compound, space group, case, theory, remark, result, experiment
orthorhombic ordered In0.5Al0.5N, "Pna21, #33", interstitial H atom, a hydrogen-like model (on r2SCAN's band mass), a hydrogen-like estimate, "HSE06 donor charge transition level below the conduction band minimum 0.03 eV; distance of the deepest charge transition level from the closer band edge, calculated with HSE06 0.03 eV", -
Ti4NbC3N2, R-3m, -, DFT-r2SCAN, -, enthalpy of formation -1.32 eV per atom, -
orthorhombic NO2Zr6, "Pnnm, #58", -, DFT-r2SCAN, -, shear modulus 105 GPa; elastic modulus (E) 260 GPa, -
CsCl-type RuSi, -, (110) surface, "PET-MAD, on structures that it relaxed and DFT didn't", "on (110), next to Ru", "ΔE‡(H2* dissociation, MLIP//MLIP) 0.10 eV; MLIP transition-state energy for H2 dissociation on MLIP-relaxed structures -0.37 eV; E_ads(dissociated H2, adjacent fragments, MLIP//MLIP) -0.37 eV", -
monoclinic Al4Lu8O18Zn, "P21, #4", no spin, DFT-r2SCAN, -, enthalpy of formation -3.46 eV per atom, -
tetragonal AgAlMg2S4, "I-42m, #121", -, "r2SCAN, averaged at 300 K, over all directions", -, avg. mh* 2.45 mₑ, -
orthorhombic Ac3AlS6, "Cmc21, #36", -, r2SCAN+rVV10, -, enthalpy of formation -2.25 eV per atom, -
monoclinic BiO4Zr, "P2/c, #13", (011) surface, DFT-r2SCAN, may be polar, E_surf 0.85 J/m², -
Ag2In2Se3S, C2, Sb on Se's site, "r2SCAN+rVV10, against HSE06's band edges", -, "defect donor level below the conduction band edge 1.15 eV; EA − EV 0.96 eV; deepest defect transition level, from the nearer of the VBM and CBM 0.21 eV", -
Mg2CdZnS4, I-42m, neutral Cd vacancy, r2SCAN+rVV10, -, vacancy-induced Δμ_tot 0.00 μ_B, -
monoclinic O5TeZn2, "C2/c, #15", -, HSE06+D3, -, enthalpy of formation -1.30 eV per atom, -
orthorhombic GeLi2MgO4, "Pmn21, #31", -, DFT-HSE06, -, computed minimum direct band gap 5.87 eV; computed energy gap including spin-orbit interaction 5.86 eV; D_calc 3.37 g/cm³; decomposition energy ΔEd (compound minus competing phases) -24 meV/atom, "band gap = 5.47 eV (orthorhombic Pmn2_1, powder, 300 K, diffuse reflectance spectroscopy)"